First-principles data

## tetragonal SnCuO2 in P4mm, biaxially strained by -3.6% in the (001) plane
PBE+D3(BJ) results
lattice constant a: 3.692 Å
mean distance to the closest neighbouring atom: 1.981 Å
shortest bond length from O to its first coordination sphere: 1.898 Å
maximum distance from O to its first-shell neighbors: 1.898 Å

## trigonal Al2GaAs3 in P3m1, uniaxial [1-100] strain of -1.6%
GW (G0W0 from PBE) results
calculated electronic band gap: 1.7 eV

## trigonal SiGe in P3m1, uniaxial [11-20] strain of +2.4%
SCAN results
strain energy Es: 5.891 meV per atom
uniaxial stress σ (positive in tension): 3.698 GPa

## trigonal Nb2Se3Te in P3m1, at 4 GPa
PBE results
N(E) within ~0.2 eV of EF: 0.962 states/eV per atom

## Cd4S2SeTe in Pm, at 2 GPa
PET-OMAD-S (machine-learned potential) results
atomic volume: 27 Å³/atom

## orthorhombic Zn4PtMn3 in Cmmm, spins antiparallel between neighbouring (100) planes
PBE results
remark: doubtful: it includes the strain energy of another functional's geometry
E − EFM (FM-initialized reference): 41.04 meV per Mn atom

## orthorhombic tantalum pentoxide (Ta2O5) in Cmmm, biaxially strained by +0.5% in the (001) plane
PBEsol results
harmonic mean of the directional hole effective masses: 2.178 m_0
strain energy Es: 1.095 meV per atom
mean biaxial stress (tension positive): 2.898 GPa

## cubic perovskite strontium titanate, biaxially strained by +1.5% in the (001) plane
GW (G0W0 from PBE) results
calculated minimum direct band gap: 3.574 eV
measured: unstrained SrTiO3 (cubic perovskite, Pm-3m): smallest direct gap = 3.77 eV (single crystal, 300 K, spectroscopic ellipsometry)

## cubic CuNi2Mo in Fm-3m
PET-OMat-S (machine-learned potential) results
softest optical mode frequency at q = 0 (negative if unstable): 167.7 1/cm

## hexagonal perovskite rubidium nickel chloride
revPBE results
calculated electronic band gap: 1.2 eV

## Cu in Fm-3m
PBEsol results
N(E) within ~0.2 eV of EF: 0.298 states/eV per atom
avg. Fermi velocity vF: 10.94 10⁵ m/s
polycrystalline shear modulus in the Voigt-Reuss-Hill approximation: 58.56 GPa
E_VRH: 157.2 GPa
C11: 205.7 GPa
C12: 146.1 GPa
measured: shear modulus = 46 GPa (298 K, annealed), Young's modulus = 117 GPa (fcc), C11 = 176.2 GPa (0 K, adiabatic), C12 = 123 GPa (fcc, single crystal, 298 K)

## rhombohedral scandium oxide (Sc2O3) in R-3c
PBE results
calculated electronic band gap: 4.2 eV
measured: Sc2O3 (cubic, Ia-3): band gap = 6.0 eV

## EuBi2O4Br in P4/mmm
MACE-MPA-0 (machine-learned potential) results
atomic volume: 18 Å³/atom
measured: volume = 17.46 Å³/atom (diffraction)

## hexagonal lithium phosphide
PBE results
calculated minimum direct band gap: 2.114 eV

## trigonal AlGaSb2 in P3m1
PBE results
remark: without LO-TO splitting
highest-frequency Γ mode without LO–TO splitting: 306 1/cm

## tetragonal Te2MoO9 in P4/mmm
PBE results
D_calc: 4.942 g/cm3
mean distance to the closest neighbouring atom: 1.903 Å
lattice constant a: 3.814 Å
c-axis lattice parameter: 11.44 Å
mean Te-site bond distance (CN = 6): 1.909 Å

## PtNi2TeO6 in R3, -2.4% uniaxial strain along [11-20]
PBE results
atomic volume: 12 Å³/atom

## Bi2O2Se in R3m
PW91 results
calculated minimum direct band gap: 1.268 eV

## AgNbCl6, sheet, on the lattice of NaNbCl6
PBEsol results
mean distance to the closest neighbouring atom: 2.368 Å
vertical height h between the lowest and highest atoms: 9.139 Å
mean Ag-site bond distance (CN = 8): 3.117 Å

## tetragonal NbVO4 in I-4m2, spins antiparallel between neighbouring (101) planes
PBEsol results
atomic volume: 12 Å³/atom

## CuPbF6 in P-1
HSEsol results
highest spin magnetic moment among all atomic sites: 0.849 Bohr magnetons

## tetragonal CuTh2 in I4/mcm, lattice parameters set to Th2Au values
r2SCAN results
mean distance to the closest neighbouring atom: 3.122 Å
mean Cu-site bond distance (CN = 10): 3.145 Å

## KBiS2 in R-3m
PBE+D4 results
remark: without LO-TO splitting
highest-frequency Γ mode without LO–TO splitting: 253 1/cm

## TiO2 in P42/nmc, on the lattice of HfO2
r2SCAN results
calculated electronic band gap: 2.1 eV
measured: unstrained TiO2 (phase not stated): band gap = 3.2 eV (bulk)

## tetragonal magnesium titanate (MgTiO3) in P4mm
LDA results
E_form: -3.1 eV per atom
measured: MgTiO3 (geikielite, R-3): formation enthalpy = -375.8 kcal/mol

## cubic CoCrRuSi in F-43m
PBEsol results
C12: 237.6 GPa
C44: 133.8 GPa
highest spin magnetic moment among all atomic sites: 1.821 Bohr magnetons
ν_VRH: 0.362
aggregate compressional wave velocity VP: 6.579 km s⁻¹
aggregate shear-wave velocity VS: 3.056 km s⁻¹

## magnesium oxide (MgO)
rSCAN results
energy difference ΔE with respect to the wurtzite phase: -112.9 meV per atom

## monoclinic Sn5Si7 in Cm
PBEsol results
N(E) within ~0.4 eV of EF: 0.099 states/eV per atom

## SnSb2S2Te2, 2D sheet, +1% in-plane biaxial strain
HSE06@PBE results
calculated minimum direct band gap: 0.624 eV

## orthorhombic SnTiBa2O6 in Pmm2
MACE-MPA-0 (machine-learned potential) results
atomic volume: 14 Å³/atom

## cubic MnCuK2F6 in Fm-3m
PBEsol results
N(E) within ~0.2 eV of EF: 0.170 states/eV per atom
DOS spin polarization near EF: 100 %
highest spin magnetic moment among all atomic sites: 3.663 Bohr magnetons

## trigonal ZnHgSe2 in P3m1
Stillinger-Weber (force field) results
compression modulus: 59 GPa